Within GFN1-xTB (tight binding), MnP-type NiSi (space group Pnma, #62) (+1% biaxial strain parallel to (001)) (remark: doubtful: it relaxed to a cell whose proportions differ from the given one's by over 8%) is found to have an atomic volume of 14.0 A^3/atom. Measurements on unstrained NiSi (Pnma) find a volume of 12.15 Å³/atom (diffraction).
BaPb2S3 (space group P-3m1, #164) was studied in PET-OMat-S (machine-learned potential), where its atomic volume equals 29.2 A^3/atom.
TaWS2Se2 (space group P3m1, #156) was studied in PBE+D3(BJ), where its atomic volume equals 19.3 A^3/atom.
AuCuSnBi (space group P3m1) (-1% biaxial strain in the (11-20) plane) was studied in r²SCAN, where its atomic volume equals 22.0 A^3/atom.
cubic SrTiO3 (at a pressure of 1.5 GPa) was studied in PET-OMat-S (machine-learned potential), where its atomic volume equals 12.2 A^3/atom. When SrTiO3 (Pm-3m) at ambient pressure is measured, the volume is 11.91 Å³/atom (diffraction).
L10 FePt (space group P4/mmm, #123) (-1% biaxial strain parallel to (001)) was studied in MEAM (force field), where its atomic volume equals 13.3 A^3/atom. Experiment gives unstrained FePt (P4/mmm) a volume of 13.70 Å³/atom (diffraction).
CsSnCl2Br perovskite (space group P4/mmm, #123) was studied in GGA-PBEsol, where its atomic volume equals 35.5 A^3/atom.
Within PET-OMat-S (machine-learned potential), Ni4TiGeO8 (space group F-43m, #216) (+1.5% biaxial strain parallel to (111)) is found to have an atomic volume of 10.6 A^3/atom.
Within r²SCAN, Zr2Cd (space group I4/mmm, #139) is found to have an atomic volume of 22.1 A^3/atom.
rock-salt GaN (space group Fm-3m) was studied in LDA, where its atomic volume equals 9.2 A^3/atom. In experiments on GaN (P63mc), the volume is 11.52 Å³/atom (diffraction).
cubic RbPbCl3 (at a pressure of 1 GPa) was studied in GGA-PBE, where its atomic volume equals 35.6 A^3/atom.
Sc5YN6 (space group C2/m, #12) was studied in r²SCAN, where its atomic volume equals 12.0 A^3/atom.
TiSiO4 (space group P21/c, #14) was studied in r²SCAN, where its atomic volume equals 9.0 A^3/atom.
Within GGA-PBEsol, Ga4N3P (space group P3m1, #156) is found to have an atomic volume of 13.3 A^3/atom.
ZrVTe8 (space group P422) (-0.5% uniaxial strain along [110]) was studied in PET-OMat-S (machine-learned potential), where its atomic volume equals 30.9 A^3/atom.
Within MACE-MPA-0 (machine-learned potential), rock-salt TbAs is found to have an atomic volume of 25.1 A^3/atom. In experiments on it, the volume is 24.69 Å³/atom (diffraction).
Within r²SCAN, CuAu-ordered Ga0.5Al0.5As is found to have an atomic volume of 22.9 A^3/atom.
In4GaAs2Sb3 (space group R3m) (+1% biaxial strain in the (001) plane) was studied in GGA-PBE, where its atomic volume equals 33.1 A^3/atom.
Within GGA-PBE, MgNb2O6 (space group P-421m, #113) is found to have an atomic volume of 11.8 A^3/atom. In the lab, MgNb2O6 (Pbcn) shows a volume of 11.31 Å³/atom (diffraction).
ordered InSe0.5S0.5 (space group P-3m1, #164) was studied in PBE+D3(BJ), where its atomic volume equals 27.9 A^3/atom.
Within r²SCAN, chalcopyrite CdSiAs2 (space group I-42d) is found to have an atomic volume of 24.0 A^3/atom.
Within PET-MAD-S 1.6 (machine-learned potential), Cu2GePSb (space group P4mm) is found to have an atomic volume of 18.8 A^3/atom.
Sn5As3 (space group R3m) was studied in PET-OMAD-S (machine-learned potential), where its atomic volume equals 24.4 A^3/atom.
Within GGA-PBE, ordered Mg0.25Zn0.75S (space group Amm2, #38) is found to have an atomic volume of 20.9 A^3/atom.